Simulation summary

formula  space group  case  experimental value  functional  remark  result
Ti₂Ga₅  No. 127  (1 0 0) slab, t_film = 4.5 Å  -  r²SCAN  -  work function 3.87 eV
NbW2Mo4  Fmmm  (110) surface, 6.4 Å film  -  r²SCAN  -  density of states within about 0.2 eV of the Fermi level 0.860 states/eV per atom
Ni₈CuSn₂Sb  No. 8  neutral Sb on the Cu site (Sb_Cu), 48 atoms per supercell  -  HSE  -  density of states within about 0.4 eV of the Fermi level 0.397 states/eV per atom
ScCu₂O₄  No. 15  Lu atom occupying a Sc lattice site (Lu_Sc), substitution level 1/4  -  MACE-MPA-0 (machine-learned potential)  -  substitution energy -0.71 eV
tetragonal ZrO₂  -  Ni atom occupying a Zr lattice site (Ni_Zr), substitution level 1/8  -  optB86b-vdW  -  net spin moment of the cell 3.978 μB; largest spin moment on one atom 1.968 μB
TiPtPdAu  No. 119  -  -  HSE  doubtful: it includes the strain energy of another functional's geometry  energy of formation -0.74 eV per atom
Cs₃Rb₂CuSb₂  No. 166  -  -  r²SCAN  -  volume 42.4 Å³ per atom
CaIrB  C2/m  Hf substituting for Ca, 1 in 12  -  r²SCAN  -  density of states within about 0.4 eV of the Fermi level 0.336 states/eV per atom
Au₂Ag  No. 139  (0 0 1) slab, t_film = 12.3 Å  -  r2SCAN+SOC  -  work function 5.00 eV
SrYO  No. 2  neutral O vacancy defect (Vac_O) (site 1 of 2), 36 atoms per supercell  -  GGA-PBEsol  -  density of states within about 0.4 eV of the Fermi level 0.831 states/eV per atom
W₂MoReS₈  No. 44  -  -  r2SCAN+SOC  -  density of states within about 0.4 eV of the Fermi level 0.231 states/eV per atom
LaNiSb  No. 194  (112̄0) slab, t_film = 8.7 Å  -  HSEsol  -  theoretical smallest direct gap 0.535 eV
HfZrBi  No. 107  neutral Bi vacancy defect (Vac_Bi), 27 atoms per supercell  -  GGA-PBEsol  -  density of states within about 0.4 eV of the Fermi level 0.848 states/eV per atom
Zr₂RuZn  No. 123  (1 1 0) slab, t_film = 9.2 Å  -  HISS  -  work function 4.22 eV
CoAl₅  No. 140  neutral Al on the Co site (Al_Co), 24-atom supercell, Co-rich conditions  -  PET-OMat-S (machine-learned potential)  -  defect formation energy 3.29 eV
Ti6Al2N  Fm-3m  neutral Ti vacancy, 36-atom cell, from the pure elements  -  HSE  doubtful: it includes the strain energy of another functional's geometry  defect formation energy 2.41 eV
Y₄ScAs₅  No. 87  -  -  r²SCAN  -  energy of formation -1.78 eV per atom
Ba₂GaSnP  No. 2  -  -  B1WC  doubtful  theoretical widest gap near the Fermi level 0.428 eV; theoretical gap between filled and empty levels 0.428 eV
BiInSb2Te6  Pm  sheet, 1 layer  -  r2SCAN+D3(BJ)  -  energy of formation -0.16 eV per atom
Ca4Zn3Sn  R-3m  -  -  r2SCAN+SOC  -  density of states within about 0.4 eV of the Fermi level 0.565 states/eV per atom
cubic CaZrF₆  No. 225  (0 0 1) slab, t_film = 12.8 Å  -  HSE  -  electron affinity 2.13 eV
NbC  No. 187  -  NbC (Fm-3m): bulk modulus 281 GPa (powder, synchrotron X-ray diffraction in a diamond anvil cell to 38 GPa)  GGA-PBEsol  -  bulk modulus 287 GPa
Hf₂GaC  No. 166  (112̄0) slab, t_film = 6.5 Å  -  GGA-PBEsol  doubtful  density of states within about 0.2 eV of the Fermi level 0.706 states/eV per atom
Si₃As₄  No. 215  neutral As vacancy defect (Vac_As), 28 atoms per supercell  -  PBEsol+D3(BJ)  -  theoretical gap between filled and empty levels 0.000 eV
Bi₄As₃  No. 166  Pb atom occupying a Bi lattice site (Pb_Bi) (3-fold site), substitution level 1/16  -  BEEF-vdW  doubtful: it includes the strain energy of another functional's geometry  substitution energy -0.21 eV
Ga₆N₅P  No. 146  neutral Ga vacancy defect (Vac_Ga) (site 1 of 4), 24 atoms per supercell  -  r²SCAN  doubtful: the result may have an error that comes from the set-up or the analysis  mean outward shift of the defect site's first shell of neighbours -0.239 Å
AlSCl  P3m1  -  -  r2SCAN+D3(BJ)  -  shear modulus (Hill average) 16.00 GPa; Young's modulus (Hill average) 40.54 GPa; elastic constant C11 96.15 GPa; elastic constant C12 28.87 GPa; elastic constant C13 6.24 GPa; elastic constant C33 31.79 GPa
hexagonal BaFeO₃  -  Cd atom occupying a Fe lattice site (Cd_Fe) (site 2 of 2), substitution level 1/6  -  HSE  doubtful: the cell isn't fully relaxed  density of states within about 0.4 eV of the Fermi level 0.053 states/eV per atom; spin polarisation near the Fermi level 99.99 %; net spin moment of the cell 18 μB; largest spin moment on one atom 3.984 μB
ordered In₀.₈Ga₀.₂As₀.₄Sb₀.₆  No. 119  (1 0 0) slab, t_film = 8.9 Å  -  PET-MAD-S 1.6 (machine-learned potential)  -  surface energy 0.47 J/m²
AgInZrTe₃  No. 11  (0 1 0) slab, t_film = 8.2 Å  -  GGA-PBEsol  -  electron affinity 4.31 eV
TbScGe  -  (001) film, about 8 Å thick, with Lu for the outermost Tb  -  HSE12  -  theoretical band gap 0.00 eV
YScIn₂N₄  No. 139  neutral interstitial F atom (Fᵢ), 32 atoms per supercell  -  HSE  -  theoretical widest gap near the Fermi level 0.794 eV; theoretical gap between filled and empty levels 0.000 eV